1. monoclinic HfMnAu₄ [C2/m]: DFT-r2SCAN (remark: without LO-TO splitting) highest Γ-point phonon frequency 184 cm-1
2. cubic LiRhIn₂ [Fm3̄m]: DFT-PBEsol elastic stiffness constant C44 72.36 GPa, ν (Hill average) 0.322, aggregate compressional wave velocity VP 4.355 km/s, transverse sound velocity vt of the polycrystalline aggregate 2.232 km/s, Debye temperature from elastic wave velocities 291.8 K
3. tetragonal GeS₂ [I4̄2d], biaxial ε∥ = -1.5%, (001) plane: DFT-PBEsol lowest optical phonon frequency at Γ (imaginary shown as negative) 90.14 cm-1
4. orthorhombic PtAgC₄N₄ [Cmcm], in the NiAgC₄N₄ lattice: r²SCAN+D3(BJ) (remark: without LO-TO splitting) highest Γ-point phonon frequency 2363 cm-1
5. orthorhombic tridymite (SiO₂) [C222₁]: DFT-PBEsol V/N 15.3 Å³/atom; vs measured: volume = 15.08 Å³/atom (diffraction)
6. rhombohedral Zr₃Mo₂ [R3̄m]: SevenNet-0 (machine-learned potential) lowest optical phonon frequency at Γ (imaginary shown as negative) 81.98 cm-1
7. orthorhombic Ta₅Pt [Cmmm]: optB88-vdW (remark: doubtful: it includes the strain energy of another functional's geometry) E_form -0.23 eV per atom
8. hexagonal DyAu₃Ga₂ [P6/mmm]: DFT-PBEsol (remark: doubtful: the run may have ended in a false, metastable or unconverged electronic or spin state) E_form -0.42 eV per atom
9. Bi2Se2IBr [Pm], +1.6% uniaxial strain along [001]: HSE06+D3 V/N 34.8 Å³/atom
10. trigonal Co₂Al₂Si [P3̄m1]: MACE-MPA-0 (machine-learned potential) bulk modulus B 183 GPa
11. hexagonal Mg₂LaCuP₃ [P6₃/mmc]: DFT-PBEsol density of states within about 0.4 eV of the Fermi energy 0.396 states/eV per atom, shear modulus (VRH average) 19.67 GPa, Hill-averaged Young's modulus 53.95 GPa, elastic stiffness constant C11 112.4 GPa, elastic stiffness constant C12 58.26 GPa, elastic stiffness constant C13 42.24 GPa
12. B-type Sc₂O₃: DFT-HSE06 mean Sc–neighbor distance (6 nearest neighbors) 2.148 Å
13. bromellite (BeO), [112̄0], [0001] shear strain component = +1.8%: DFT-PBEsol (remark: without LO-TO splitting) highest Γ-point phonon frequency 872 cm-1; vs measured: unstrained BeO (bromellite, P63mc): highest zone-centre phonon = 1097 cm⁻¹ (Raman)
14. tetragonal HfPd [P4/nmm]: DFT-r2SCAN density of states within about 0.2 eV of the Fermi energy 0.756 states/eV per atom
15. Mg2Al2S2Se3 [P-3m1]: DFT (LDA) E_form -1.16 eV per atom
16. orthorhombic AgNCO [Cmcm]: DFT (LDA) E_form 0.29 eV per atom
17. monoclinic YWN₃ [Pm], biaxial ε∥ = +1.2%, (001) plane: DFT-PBEsol strain energy per atom 3.202 meV/atom, average in-plane stress (tensile positive) 2.880 GPa
18. tetragonal MgCdSi₂As₄ [I4̄], +2.4% [110] uniaxial strain: DFT-PBEsol (remark: doubtful) εs 14.3
19. tetragonal AcZn₂VN₄ [I4̄2m], +1% [001] uniaxial strain: DFT-PBEsol lowest optical phonon frequency at Γ (imaginary shown as negative) 134.5 cm-1, average high-frequency dielectric constant 9.308, long-wavelength index of refraction (isotropic average) 3.051
20. cubic Ba₂FeH₆ [Fm3̄m]: DFT-HSE06 calculated bandgap energy 3.39 eV
21. tetragonal Pb₂ScNbO₆ [P4/mmm]: DFT-HSE06 calculated min. direct gap 2.494 eV; vs measured: Pb2ScNbO6 (alloy, Pm-3m): band gap = 3.2 eV (optical absorption edge)
22. trigonal HfZr₂S₃Se₃ [P3m1]: HSE06+D3(BJ) elastic stiffness constant C13 12.29 GPa, elastic stiffness constant C33 58.18 GPa, elastic stiffness constant C44 17.55 GPa, ν (Hill average) 0.209
23. orthorhombic PbSi₄C₂Ge₃ [Imm2]: DFT-HSE06 E_form 0.33 eV per atom
24. tetragonal MgAg₂TiS₄ [I4̄2m]: r²SCAN+D3(BJ) V/N 22.3 Å³/atom
25. rhombohedral LuCuO₂ [R3̄m], biaxial ε∥ = +1%, (101̄0) plane: DFT-r2SCAN calculated bandgap energy 2.63 eV
26. tetragonal HfVAl₆ [P4/mmm]: DFT-PBEsol lowest optical phonon frequency at Γ (imaginary shown as negative) 135.7 cm-1, ab-plane electron-phonon resistivity at 300 K 17.78 μΩ-cm, ρph(300 K) along c 26.70 μΩ-cm, λe-ph 0.115, electron mean free path at 300 K 15.05 nm
27. alpha-FeSi₂: vdW-DF3-opt1 lowest optical phonon frequency at Γ (imaginary shown as negative) 224.2 cm-1
28. TiWCu [P4/nmm], +2.4% biaxial strain in the (110) plane: LAK density of states within about 0.2 eV of the Fermi energy 0.488 states/eV per atom
29. CsKNb2O6 [R3m]: MACE-MPA-0 (machine-learned potential) (remark: doubtful: the cell is unstable against strain in DFT) elastic stiffness constant C11 151.4 GPa, elastic stiffness constant C12 54.51 GPa, elastic stiffness constant C13 25.89 GPa, elastic stiffness constant C33 169.4 GPa, elastic stiffness constant C44 14.48 GPa
30. TaGe2 [P6222]: DFT-PBEsol density of states within about 0.4 eV of the Fermi energy 0.321 states/eV per atom
31. orthorhombic Sr₅CaAs₄P₂ [Amm2]: r²SCAN+rVV10 average electron effective mass 0.22 m_0
32. A15 V₃Sb: SevenNet-0 (machine-learned potential) V/N 15.0 Å³/atom; vs measured: volume = 14.71 Å³/atom (diffraction)